Simulation summary

| crystal | space group | case | theory | remark | top zone-centre optical mode [cm⁻¹] | measured |
|---|---|---|---|---|---|---|
| LiTaN2 | R-3m | - | GGA-PBEsol | without LO-TO splitting | 676 | - |
| AlB3N3As | R3m | - | GFN1-xTB (tight binding) | without LO-TO splitting | 1068 | - |
| InBiSe2 | R3m | - | GGA-PBEsol | without LO-TO splitting | 141 | - |
| MgLaCu2 | Fm-3m | +3.6% biaxial strain in the (111) plane, other dimensions held | optB88-vdW | doubtful: the result may have an error that comes from the set-up or the analysis; without LO-TO splitting | 235 | - |
| Li2InCl3 | No. 71 | - | HSE | without LO-TO splitting | 337 | - |
| PbGaAlO4 | No. 125 | - | HSE | without LO-TO splitting | 793 | - |
| ordered Ga0.8Al0.2N | No. 82 | - | HSE | without LO-TO splitting | 717 | - |
| LiBiCl6 | P312 | - | LDA | without LO-TO splitting | 319 | - |
| BiRhI6 | C2 | -1.5% uniaxial strain along [100] | HSE06+D3(BJ) | without LO-TO splitting | 216 | - |
| Ag2CdSiSe3Te | No. 8 | +3% biaxial strain parallel to (100), zero out-of-plane strain | GGA-PBEsol | without LO-TO splitting | 364 | - |
| Ba3La4S9 | No. 146 | - | SevenNet-l3i5 (machine-learned potential) | without LO-TO splitting | 316 | - |
| PbZnS2 | Pmn21 | - | rVV10 | without LO-TO splitting | 326 | - |
| BeZn3Te4 | No. 121 | +2% biaxial strain parallel to (001), zero out-of-plane strain | GGA-PBEsol | without LO-TO splitting | 415 | - |
| PdAuNiSn2 | No. 156 | (10-10) plane strained biaxially by +0.5% | GGA-PBEsol | without LO-TO splitting | 213 | - |
| Ir2CuZn | No. 99 | -0.75% [100] uniaxial strain | GGA-PBEsol | without LO-TO splitting | 229 | - |
| Y3Ru2Ni | No. 123 | +2% biaxial strain parallel to (110), zero out-of-plane strain | HSE | without LO-TO splitting | 206 | - |
| ordered Sn0.125Ge0.125Si0.75 | No. 6 | under +2.25% shear between [100] and [001] | vdW-DF2 | without LO-TO splitting | 456 | - |
| Sn2PbSi | No. 187 | -3% [0001] uniaxial strain | LDA | without LO-TO splitting | 433 | - |
| Rb2PdF3Br | No. 38 | - | r²SCAN | without LO-TO splitting | 506 | - |
| ordered Mg0.5Cd0.5Se | No. 11 | - | GGA-PBEsol | without LO-TO splitting | 311 | - |
| NbAu4 | No. 87 | -0.8% [001] uniaxial strain | r²SCAN | without LO-TO splitting | 158 | - |
| fergusonite LaNbO4 | - | +2% biaxial strain parallel to (010), zero out-of-plane strain | r²SCAN | without LO-TO splitting | 792 | LaNbO4 (C2/c): highest zone-centre phonon 803 cm⁻¹ (at room temperature, by Raman spectroscopy, on a polycrystal) |
| BS | Fmm2 | - | rVV10 | without LO-TO splitting | 982 | BS (rhombohedral layered r-BS, R-3m): highest zone-centre phonon 1041 cm⁻¹ (powder, Raman scattering) |
| ZrRuNiMg | F-43m | - | BEEF-vdW | without LO-TO splitting | 291 | - |
| Sc3ZnO | Pm-3m | - | LDA | without LO-TO splitting | 549 | - |
| Ti4Fe | No. 87 | at 12 GPa | PET-OMat-S (machine-learned potential) | without LO-TO splitting | 312 | - |
| MgW2Si2 | P4/mbm | - | GGA-PBEsol | without LO-TO splitting | 512 | - |
| Sc2S | No. 164 | - | HSE | without LO-TO splitting | 336 | - |
| Heusler FeCo2In | - | - | HSE | without LO-TO splitting | 227 | - |
| ordered HgSe0.6Te0.4 | No. 44 | - | Stillinger-Weber (force field) | without LO-TO splitting | 210 | - |
| Mo3Ag | No. 223 | - | GGA-PBEsol | without LO-TO splitting | 232 | - |
| Se | No. 4 | - | LDA | without LO-TO splitting | 242 | Se (chain-structured selenium, P3121): highest zone-centre phonon 236 cm⁻¹ (powder, Raman spectroscopy) |